First-principles data

[PET-OMAD-S+D3(BJ) (machine-learned potential)] SnHfS4 (space group P-3m1) (remark: without LO-TO splitting): highest Γ-point phonon frequency = 358 cm-1
[GGA-PBEsol] TiSiC2 (space group No. 160), under biaxial strain of +0.75% in the (0001) plane (remark: without LO-TO splitting): highest Γ-point phonon frequency = 747 cm-1
[LAK] NbC (niobium(IV) carbide) (space group No. 225), fixed HfC cell (remark: without LO-TO splitting): highest Γ-point phonon frequency = 388 cm-1 [observed: unstrained NbC (Fm-3m): zone-centre TO phonon 17 THz (zone-centre optical mode, TO and LO not distinguished)]
[r²SCAN] zinc-blende gallium monophosphide, under uniaxial strain of +2% in the [110] direction (remark: without LO-TO splitting): highest Γ-point phonon frequency = 362 cm-1 [observed: unstrained GaP (zinc blende, F-43m): highest zone-centre phonon 367 cm⁻¹ (Raman spectroscopy)]
[GGA-PBE] CaMgAsBr (space group Pmm2) (remark: without LO-TO splitting): highest Γ-point phonon frequency = 333 cm-1
[MACE-MPA-0 (machine-learned potential)] NiCuAl2 (space group No. 123), under biaxial strain of +2.4% in the (001) plane (remark: without LO-TO splitting): highest Γ-point phonon frequency = 342 cm-1
[GGA-PBE] NaAu (sodium auride) (space group No. 227) (remark: without LO-TO splitting): highest Γ-point phonon frequency = 193 cm-1
[GGA-PBEsol] MoPt (space group No. 187), under biaxial strain of -2% in the (0001) plane (remark: without LO-TO splitting): highest Γ-point phonon frequency = 214 cm-1
[GGA-PBEsol] cubic VFeSb (remark: without LO-TO splitting): highest Γ-point phonon frequency = 287 cm-1
[GGA-PBE] zinc-blende gallium mononitride (space group No. 216), under biaxial strain of -2.4% in the (110) plane (remark: without LO-TO splitting): highest Γ-point phonon frequency = 552 cm-1 [observed: unstrained GaN (F-43m): highest zone-centre phonon 552 cm⁻¹]
[PBE+D3(BJ)] HfSSe (space group No. 156), at p = 2 GPa (remark: without LO-TO splitting): highest Γ-point phonon frequency = 313 cm-1
[GGA-PBE] Ga2PAs (space group No. 115), fixed In2PAs cell (remark: without LO-TO splitting): highest Γ-point phonon frequency = 246 cm-1
[MACE-MPA-0 (machine-learned potential)] MnCoB2 (space group No. 11) (remark: without LO-TO splitting): highest Γ-point phonon frequency = 772 cm-1
[RPBE] HfNiSi (space group F-43m), +2.25% uniaxial strain along [001] (remark: without LO-TO splitting): highest Γ-point phonon frequency = 296 cm-1
[PET-OMAD-S (machine-learned potential)] ZnIn2Se4 (zinc indium selenide) (space group No. 82), ε_biax = +2% in the (001) plane, all other strains zero (remark: without LO-TO splitting): highest Γ-point phonon frequency = 203 cm-1
[revPBE+D3(BJ)] AgAlSSe (space group R3m), +3% biaxial strain in the (0001) plane (remark: without LO-TO splitting): highest Γ-point phonon frequency = 523 cm-1